- CaLaMnSnO6 (space group P1): HSE06 size of the largest magnetic moment inside any manganese atomic sphere 3.34 μB
- ZnCoGeO4 (space group P4122): HSE06 size of the largest magnetic moment inside any cobalt atomic sphere 2.60 μB
- Fe3Nb(PO4)6 (space group R3): HSE06 size of the largest magnetic moment inside any iron atomic sphere 4.10 μB, size of the largest magnetic moment inside any oxygen atomic sphere 0.29 μB
- PdF3 (space group R-3c): HSE06 size of the largest magnetic moment inside any palladium atomic sphere 0.75 μB; vs experiment: PdF3 (R-3): ordered moment = 1.75 μB (powder, for Pd, neutron diffraction)